barium strontium tantalum oxide Ba₃SrTa₂O₉ (P6₃/mmc)
functional: DFT (PBE)
remark: doubtful: it includes the strain energy of another functional's geometry
formation energy: -3.0 eV per atom

intermetallic Fe₃Co₃Pt₂ (Pmmm), uniaxially strained by +1.5% along [100]
functional: DFT (PBEsol)
net magnetic moment: 1.8 μB per atom

ordered Hf₀.₅Zr₀.₅O₂ (P-4m2), uniaxially strained by +3.6% along [001]
functional: GW (G₀W₀@PBE)
calculated smallest direct gap: 6.089 eV

intermetallic Li₂PtPdZn₄ (R-3m)
functional: MACE-MPA-0 (machine-learned potential)
volume: 14 Å³ per atom

H₂SeO₄ (P2₁2₁2₁)
functional: SevenNet-l3i5+D3(BJ) (machine-learned potential)
volume: 11 Å³ per atom
expt.: volume 11.54 Å³/atom (diffraction)

cubic perovskite BaSnO₃, under biaxial strain of +2.4% in the (110) plane
functional: r2SCAN meta-GGA
energy relative to the unstrained cell: 15.27 meV/atom
mean in-plane stress, positive in tension: 7.160 GPa

intermetallic MgCo₆Ga₆ (P6/mmm)
functional: DFT (PBEsol)
density of states within about 0.4 eV of the Fermi level: 0.975 states/eV per atom
spin polarisation near the Fermi level: -48.88 %
largest spin moment on one atom: 0.551 μB

manganese boride MnB₂ (P6/mmm), +1.6% (0001) biaxial strain, out-of-plane dimension fixed
functional: PET-OMat-S (machine-learned potential)
energy relative to the unstrained cell: 9.500 meV/atom
mean in-plane stress, positive in tension: 12.46 GPa

Al₂BN₃ (P3m1)
functional: LAK
volume: 9 Å³ per atom

intermetallic AgPd₂AuIn₂ (P3m1), under biaxial strain of +0.8% in the (11-20) plane
functional: DFT (PBEsol)
density of states within about 0.2 eV of the Fermi level: 0.388 states/eV per atom
energy relative to the unstrained cell: 1.202 meV/atom
mean in-plane stress, positive in tension: 1.362 GPa

indium phosphide InP (P-6m2)
functional: DFT (PBEsol)
bulk modulus: 74 GPa
expt.: InP (zincblende, F-43m): bulk modulus 71.1 GPa (single crystal, 300 K, from measured elastic constants, ultrasonic wave velocities)

TiSiC₂ (P6₃mc)
functional: DFT (PBEsol)
lattice constant a: 3.170 Å
lattice constant c: 10.65 Å
density: 3.583 g/cm³
mean distance to the nearest neighbour: 1.929 Å